Computed values

At the HSE level, orthorhombic CaTaO$_{2}$N (Pmc2$_{1}$) shows a net magnetic moment μ of 0.0 Bohr magnetons per atom.

According to r²SCAN, monoclinic ZnSnSbAs (Cc) has a ρ of 5.59 g/cm3, an energy above the convex hull of competing phases of 13 meV/atom and an E$_{coh}$ of 2.71 eV atom⁻¹.

At the r²SCAN level, Mg3Se2S (P-3m1) shows a V/N of 20 Å³ per atom.

Measurements on BaTi6O13 (P-1) find a volume of 11.44 Å³/atom (diffraction). At the HSE level, triclinic BaTi$_{6}$O$_{13}$ (P$\bar{1}$) shows a V/N of 11 Å³ per atom.

At the Boltzmann equation in the hybrid HSE06 level, CdCoP2O7 (C2) (remark: without scattering by spins) shows an anisotropy factor κ$_{lat}$(max)/κ$_{lat}$(min) at T = 300 K from the BTE with the HSE06 hybrid functional of 1.16, a HSE06 Boltzmann-transport lattice thermal conductivity κ$_{l}$ along the poorest-conducting direction at 300 K of 1.67 W/mK and a HSE06 lattice thermal conductivity κ$_{lat}$ at 300 K, averaged over x, y and z of 1.78 W/mK.

According to r²SCAN+rVV10, monoclinic Bi$_{2}$MgSnO$_{6}$ (P2$_{1}$/c) has a shear modulus of 71 GPa and an elastic modulus (E) of 185 GPa.

According to r²SCAN, Heusler Pd2MnGe (Fm-3m) has a V/N of 15 Å³ per atom.

At the r²SCAN level, the (31-2) surface of Gd3BiO3 (C2/m) shows a specific surface energy of 0.7 J m-2.

According to linear response in r²SCAN, cubic Sc$_{3}$AlO (Pm$\bar{3}$m) has a λ of 0.41.

At the Boltzmann equation in r²SCAN level, tetragonal NdBi$_{2}$O$_{4}$Cl (P4/mmm) shows a Wigner coherence term as a fraction of the total lattice thermal conductivity at 300 K (r2SCAN, Boltzmann transport) of 3.78 %, a κ$_{L}$,max/κ$_{L}$,min at 300 K (r2SCAN, BTE) of 7.25, a smallest eigenvalue of the κ$_{L}$ tensor at 300 K (r2SCAN-BTE) of 1.10 W/mK, a mean phonon Γ/ω (r2SCAN, 300 K) of 3.2 % and an average lattice thermal conductivity at 300 K from the Boltzmann transport equation with r2SCAN of 5.70 W/mK.

At the r²SCAN level, a (211)-oriented surface of monoclinic Ba$_{4}$UN$_{4}$ (C2) shows a specific surface energy of 0.3 J m-2.

At the r²SCAN level, tetragonal TmZnAsO (P4/nmm) shows a V/N of 17 Å³ per atom.